Calculated properties

r²SCAN run on cubic PdCuAl2 (Fm-3m) finished: energy of formation = -0.57 eV/atom
r²SCAN+rVV10 run on In3Bi2 (C2/c) finished: electrons per atom (filled shells, In 5s) = 1.4, band centre from the Fermi level (filled shells, In 5s) = -4.85 eV, electrons per atom (filled shells, In 5p) = 1.7, electrons per atom (filled shells, Bi 6s) = 1.7, band centre from the Fermi level (filled shells, Bi 6s) = -10.72 eV, electrons per atom (filled shells, Bi 6p) = 3.2
r²SCAN+U run on Na2Mn(CO3)(SO4) (P21/m) finished: calculated band gap = 3.86 eV
r²SCAN run on Pd14CuBi (Amm2) finished: mean Bader basin volume (Pd) = 15.4 Å³, mean Bader basin volume (Cu) = 11.7 Å³, mean Bader basin volume (Bi) = 17.4 Å³
r²SCAN run on tetragonal Y2TiGaN (P4/mmm) finished: states at the Fermi level = 0.35 per eV per atom
r²SCAN run on hexagonal MgPd3 (P63/mmc) finished: nearest neighbours (Mg–Pd) = 2.77 Å
r²SCAN+rVV10 run on K2U2ZrSe6 (C2/m) finished: energy of formation = -1.61 eV/atom
r²SCAN run on LaCo2Cu (R3m) finished: electrons per atom (filled shells, La 5d) = 2.3, band centre from the Fermi level (filled shells, La 5d) = -2.20 eV, electrons per atom (filled shells, La 4f) = 0.2, band centre from the Fermi level (filled shells, La 4f) = -1.78 eV, electrons per atom (filled shells, Co 3d) = 7.8, band centre from the Fermi level (filled shells, Co 3d) = -2.30 eV
r²SCAN run on tetragonal Sc2AuZn2 (I4mm) finished: plasma frequency = 2.78 eV, rms Fermi velocity = 3.26 ×10⁵ m/s, resistivity times mean free path = 22.9 ×10⁻¹⁶ Ω m², lowest plasma frequency = 1.51 eV, highest plasma frequency = 3.24 eV, resistivity times mean free path along best axis = 17.8 ×10⁻¹⁶ Ω m²
r²SCAN run on Pd3Pt3Au2 (C2/m) finished: energy of formation = -0.01 eV/atom
r²SCAN run on hexagonal Au2Ga2Sn (P63/mmc) finished: field gradient Vzz (Ga) = -1.66 ×10²¹ V/m², field gradient's asymmetry (Ga) = 0.00, quadrupole coupling size (Ga) = 6.86 MHz, highest NQR line (Ga) = 3.43 MHz, field gradient Vzz (Sn) = 10.1 ×10²¹ V/m², field gradient's asymmetry (Sn) = 0.00
r²SCAN run on tetragonal ZrCu6Si2 (P4/mmm) finished: interband ε2 (0.5 eV) = 89, interband ε2 (0.75 eV) = 56, interband ε2 (1 eV) = 37, interband ε2 (1.25 eV) = 29, interband ε2 (1.5 eV) = 20, interband ε2 (2 eV) = 11
r²SCAN run on hexagonal YbCo6Ge6 (P6/mmm) finished: states at the Fermi level = 0.50 per eV per atom
r²SCAN run on monoclinic InGa2CrSe6 (C2/c) finished: hole mass (at 7° from the normal to the bc plane) = 0.35 m_e, hole mass (along b) = 3.1 m_e, hole mass (at 7° from c) = 4.1 m_e
r²SCAN run on tetragonal SrPtAl2Ge (I4mm) finished: colour CIELAB (L*) = 77, colour CIELAB (a*) = -2, colour CIELAB (b*) = -3, colour CIELAB (C*) = 4
r²SCAN run on tetragonal Fe2ZnAl3 (P4/mmm) finished: states at the Fermi level per eV per atom of its element (Fe 3d) = 0.70, states at the Fermi level per eV per atom of its element (Zn 3d) = 0.013, states at the Fermi level per eV per atom of its element (Al 3p) = 0.17
r²SCAN+rVV10 run on monoclinic Tl3Sn2TaS6 (C2/m) finished: energy above hull = 9 meV/atom, cohesive energy = 4.09 eV/atom, density = 6.90 g/cm³, formation energy with spin-orbit coupling = -0.651 eV/atom
r²SCAN run on U4PS3 (R-3m) finished: states at Fermi level with spin-orbit coupling = 0.73 per eV per atom
r²SCAN+rVV10 run on C16H13ClO2S (P-1) finished: quadrupole coupling size (Cl) = 68.6 MHz, highest NQR line (Cl) = 34.3 MHz
r²SCAN run on monoclinic CaAu2In2 (P21/m) (remark: metallic, and in good metals electrons carry most of the heat) finished: bulk over shear modulus = 2.84, longitudinal sound speed = 3.13 km/s, transverse sound speed = 1.53 km/s, mean sound speed = 1.72 km/s, Debye temperature = 179 K, minimum lattice thermal conductivity = 0.42 W/(m K)
r²SCAN run on Nb4CoP (P4/mcc) finished: volume = 15.6 Å³/atom; vs lab value: volume 15.58 Å³/atom (diffraction)
r²SCAN run on orthorhombic Sr2AuIn2 (Amm2) finished: width of hyperbolic range = 0.00 eV, mean interband ε2 from 800 to 2500 nm = 34
HSE06 run on monoclinic MnIrO6 (C2) finished: calculated least direct gap = 1.61 eV
r²SCAN+rVV10 run on trigonal KTlTaBr6 (P-31c) finished: field gradient Vzz (Ta) = 25.8 ×10²¹ V/m², field gradient's asymmetry (Ta) = 0.10, quadrupole coupling size (Ta) = 1975 MHz, highest NQR line (Ta) = 423 MHz, field gradient Vzz (Br) = 19.0 ×10²¹ V/m², field gradient's asymmetry (Br) = 0.62
r²SCAN run on tetragonal Hf5TiRh4 (P4/mmm) finished: bulk modulus = 166 GPa
r²SCAN+rVV10 run on tetragonal La5ZnSe4 (I4/m) finished: electrons per atom (filled shells, Se 4p) = 4.4, band centre from the Fermi level (filled shells, Se 4p) = -4.17 eV
r²SCAN+rVV10 run on monoclinic K2NdP2S7 (P21/c) finished: energy of formation = -1.23 eV/atom
r²SCAN run on hexagonal Zr6CuSn2 (P-62m) finished: reflectance (450 nm) = 41 %, reflectance (550 nm) = 54 %, reflectance (633 nm) = 53 %, reflectance (650 nm) = 52 %
r²SCAN run on K2Hg(BrO3)2(NO3)2 (Pnnm) finished: electron mass (along c) = 0.68 m_e, electron mass (along b) = 1.8 m_e, electron mass (along a) = 3.8 m_e
r²SCAN run on trigonal Tm2O2Se (P-3m1) finished: electron density of states mass = 1.1 m_e, effective density of conduction states at 300 K = 2.8e+19 per cm³, distance to the next conduction band = 1.78 eV, hole mass = 0.73 m_e, hole density of states mass = 2.0 m_e, effective density of valence states at 300 K = 7e+19 per cm³
r²SCAN run on La5CuGa4 (P4/mmm) finished: width of hyperbolic range = 0.00 eV, mean interband ε2 from 800 to 2500 nm = 40
r²SCAN run on orthorhombic V2MnIr3 (Cmmm) finished: resistivity times mean free path along worst axis = 17.1 ×10⁻¹⁶ Ω m², spin polarisation of current = -15 %